DFT results

r2SCAN meta-GGA run on tetragonal Li2RaS4Si (No. 121), (100) face, d_slab = 9.9 Å finished: electron affinity (EA) = 3.01 eV
SOGGA run on orthorhombic O4SbTl (No. 65), (100) face, d_slab = 10.3 Å finished: surface energy = 1.66 J/m^2
r2SCAN meta-GGA run on tetragonal Al4GaN5 (No. 82), (100) face, d_slab = 13.9 Å finished: valence band maximum below the vacuum level = 5.89 eV
HSE06 hybrid DFT run on ilmenite-type MgGeO3 (R-3), Co substituting for Mg, 12.5% Co finished: calculated largest energy gap near the Fermi level = 4.733 eV, calculated gap between the highest occupied and lowest unoccupied levels = 4.733 eV, total spin magnetic moment of the cell = 3 μ_B, maximum local spin moment = 2.670 μ_B [expt.: undoped MgGeO3 (Pbca): optical gap 5.68 eV (polycrystal, 295 K, diffuse reflectance)]
MACE-MPA-0+D3(BJ) (machine-learned potential) run on GeS2 (P42/nmc), I substituting for S, 1 in 16 finished: substitution energy E_sub = 0.58 eV
HISS run on tetragonal GeO4Ra2 (No. 139), (100) face, d_slab = 10.1 Å finished: electron affinity (EA) = 1.70 eV
r2SCAN meta-GGA run on tetragonal As2BaPt2 (No. 139), As-site Si, 1 out of 10 finished: substitution energy E_sub = -0.09 eV
N12 run on hexagonal BiFS (No. 186) finished: calculated bandgap = 1.83 eV